Ti$_{2}$O$_{3}$ (C2/c, monoclinic) was studied in r2SCAN+U with independent particles and r2SCAN+U's gap, at long wavelengths, where its independent-particle birefringence Δn in the long-wavelength limit equals 0.109 and its static refractive index in the independent-particle approximation equals 2.62. Within Boltzmann equation in r2SCAN+rVV10, CuBe$_{2}$GaTe$_{4}$ (I$\bar{4}$2m, tetragonal) is found to have a wave-like tunneling fraction of the lattice thermal conductivity at 300 K from r2SCAN with van der Waals corrections of 0.32 %, a ratio of κ$_{L}$ in the most conductive direction to that in the least conductive at 300 K (Boltzmann transport, r²SCAN) of 1.19, a worst-direction phonon thermal conductivity k$_{ph}$ at 300 K (Boltzmann transport, r2SCAN) of 18.94 W/m·K, a mean relative phonon linewidth at 300 K (dispersion-corrected r2SCAN) of 0.6 % and a directionally averaged lattice thermal conductivity κ$_{L}$ at 300 K from the r2SCAN phonon BTE of 21.37 W/m·K. Within PBEsol, a Sc$_{4}$TiN$_{5}$(310) slab (I4/m, tetragonal) is found to have a surface energy per unit area of 1.4 J m-2. Within r2SCAN, Tm$_{3}$Cu$_{4}$Ge$_{4}$ (Immm, orthorhombic) is found to have a bulk modulus B of 113 GPa. Bi$_{3}$AsTe$_{6}$ (R3m, rhombohedral) was studied in r2SCAN, where its D$_{calc}$ equals 7.04 g/cc, its formation energy ΔE$_{cp}$ relative to the most competing phases equals 26 meV/atom and its atomisation energy per atom equals 2.51 eV atom⁻¹. Within r2SCAN+U, Sr2FeAl3O8 (P21) is found to have a lowest zone-centre optical mode frequency of 69 1/cm. TiTa (P4/nmm, tetragonal) (wavelength: 555, thickness: 200) was studied in PBEsol, from the optical spectrum, where its free-carrier plasma frequency ω$_{p}$ equals 6.22 eV. Within r2SCAN, CdCu2GeSeS3 (Cm, monoclinic) is found to have a largest eigenvalue of κ$_{lat}$ (r2SCAN, phonon BTE, T = 300 K) of 4.82 W/m·K. LaPd$_{2}$GeSb (P4/nmm, tetragonal) was studied in r2SCAN+rVV10, where its volume per atom equals 21 Å^3/atom. Within TASK, Ba$_{2}$OTe (P4/nmm, tetragonal) is found to have a calculated E$_{g}$ of 3.3 eV. Experimentally, it has an optical gap of 3.0 eV (approximate value). Within a model fitted to full electron-phonon transport (PBEsol, on bands fitted to HSE06's), ErZnAsO (P4/nmm, tetragonal) is found to have a maximum n-type power factor (direction-averaged, from a model fitted to full matrix elements) of 4.1 μW/(cm K²). Within perturbation theory (r2SCAN), Na$_{2}$GeSe$_{3}$ (P2$_{1}$/c, monoclinic) is found to have an AMSET input high-frequency relative permittivity of 4.7. Within r2SCAN, the (310) surface of PtAlO4 (I41md) is found to have a surface energy per unit area of 1.8 J m-2. Ti$_{2}$Be$_{2}$Ga (Cmmm, orthorhombic) was studied in r2SCAN, where its D$_{calc}$ equals 4.74 g/cc, its formation energy ΔE$_{cp}$ relative to the most competing phases equals 7 meV/atom, its atomisation energy per atom equals 4.33 eV atom⁻¹ and its N(E$_{F}$) equals 0.39 per eV per atom. Within r2SCAN, ScRuP (Pnma, orthorhombic) is found to have a net spin moment of 0.0 μB per atom. Pd5P (C2/m) was studied in r2SCAN, where its volume per atom equals 15 Å^3/atom. Within HSE06, AgCuHgGeSe$_{4}$ (I$\bar{4}$, tetragonal) (temperature: 300) is found to have a κ$_{L}$,c (300 K, BTE, HSE06) of 0.81 W/m·K. Within r2SCAN, PrPa$_{2}$O$_{6}$ (P$\bar{3}$m1, trigonal) is found to have a volume per atom of 14 Å^3/atom. Fe$_{3}$B$_{2}$ (P4/mbm, tetragonal) was studied in r2SCAN, where its D$_{calc}$ equals 7.12 g/cc, its formation energy ΔE$_{cp}$ relative to the most competing phases equals -4 meV/atom, its atomisation energy per atom equals 5.52 eV atom⁻¹ and its N(E$_{F}$) equals 0.43 per eV per atom. G-phase Nb$_{6}$Co$_{16}$Ge$_{7}$ was studied in r2SCAN, where its formation energy equals -0.2 eV atom⁻¹. Within r2SCAN, Cu3Au-type Sc$_{3}$In is found to have a highest magnetic moment on any atom of 0.48 μ_B, a magnetization of 0.24 T, an absolute spin polarisation at the Fermi level of 72 % and a ferromagnetic stabilization energy relative to the lowest competing magnetic order of 11 meV per magnetic atom. In the lab, Sc3In (P63/mmc) shows an ordered moment of 0.045 μB (for Sc, zero-field magnetization extrapolated to T = 0) and a saturation moment per atom of 0.03 μB. Within r2SCAN, Mo$_{5}$Ge$_{3}$ (I4/mcm, tetragonal) is found to have a Fermi velocity (RMS average) of 3.21 10⁵ m/s, a ħω_p,a of 2.98 eV, a plasma frequency along the b axis of 2.98 eV and a c-axis plasma energy ħω_p of 3.34 eV. Within PBEsol, NdIr$_{3}$B$_{2}$ (P6/mmm, hexagonal) is found to have a D$_{calc}$ of 15.23 g/cc, a formation energy ΔE$_{cp}$ relative to the most competing phases of 9 meV/atom and a N(E$_{F}$) of 0.42 per eV per atom. Sc$_{2}$GaP (Cmcm, orthorhombic) was studied in HSE06 (remark: without scattering by electrons; metallic, and in good metals electrons carry most of the heat; the lattice part leaves out scattering by electrons, so may be too high), where its κ$_{L}$ along a at 300 K (HSE06, BTE) equals 12.86 W/m·K, its κ$_{L}$ along b at 300 K (BTE, HSE06) equals 5.11 W/m·K, its κ$_{L}$,c (300 K, BTE, HSE06) equals 15.09 W/m·K, its isotopically pure mean κ$_{L}$ at 300 K (HSE06, BTE) equals 11.11 W/m·K and its maximum directional lattice thermal conductivity κ$_{lat}$ at T = 300 K (BTE with HSE06 force constants) equals 15.09 W/m·K.